EAM (force field) gives Au [Fm-3m] a mean atomic volume of 17.0 Å³ per atom. Measurements on Au (Fm-3m) find a volume of 16.96 Å³/atom (diffraction).

r2SCAN gives Ta$_2$TiC$_3$ [I4/mmm] (remark: doubtful: it includes the strain energy of another functional's geometry) a formation energy from the elements of -0.88 eV/atom.

PBE+D3 predicts that tetragonal Na$_3$PS$_4$ [P$\bar{4}$2$_1$c] has a formation energy from the elements of -1.09 eV/atom.

PBE predicts that the (11-20) surface of PbCdSSe [R3m] (8.3 Å film) has a CBM depth below vacuum of 3.58 eV.

PBEsol gives Au$_3$Al$_2$GaTe$_6$ [Cm] an average distance from Ga to its 4 nearest neighbors of 2.766 Å and an average distance from Al to its 4 nearest neighbors of 2.703 Å.

MACE-MPA-0 (machine-learned potential) gives the (110) surface of B2 MgAu [Pm-3m] (9.2 Å film) a surface energy of 0.71 J m⁻².

PBE+D3(BJ) gives a sheet of In2SeS [P63mc] (3 layers) (remark: doubtful) an ionisation energy of 5.99 eV.

HSE06 gives GeSb$_2$Te$_4$ [R3m] (remark: doubtful: the step to a band edge, which was taken from another method's bands, may not hold here) a calculated band gap of 0.31 eV.

PBE+D3(BJ) predicts that Sn substituting for Al (site 2 of 5) in CuAl7 [P2/m] (1 in 28) has a density of states N(E) averaged over approximately E$_F$ ± 0.4 eV of 0.397 states/eV per atom.

PBE predicts that C49 TiSi2 [Cmcm] has a unit cell dimension a of 3.552 Å, a length of lattice vector b of 13.58 Å, a cell length c of 3.582 Å, a density ρ of 4.001 g cm⁻³, a mean distance to the closest neighbouring atom of 2.507 Å and a separation of the closest pair of atoms of 2.406 Å. As measured, it has a density of 3.9 g/cm³ (C49). As measured, TiSi2 (Cmcm) has a = 3.55, b = 13.49, c = 3.55 Å (film, X-ray diffraction, on the paper's own axes).

PBE gives a neutral vacant Si site in CaF2-type NiSi$_2$ (24-atom host supercell) a density of states N(E) averaged over approximately E$_F$ ± 0.4 eV of 0.297 states/eV per atom.

LAK predicts that a neutral vacant Al site in zincblende AlAs (32-atom host supercell) has a net spin magnetization integrated over the cell of 3.002 μ_B and a maximum site-projected spin moment of 0.293 μ_B.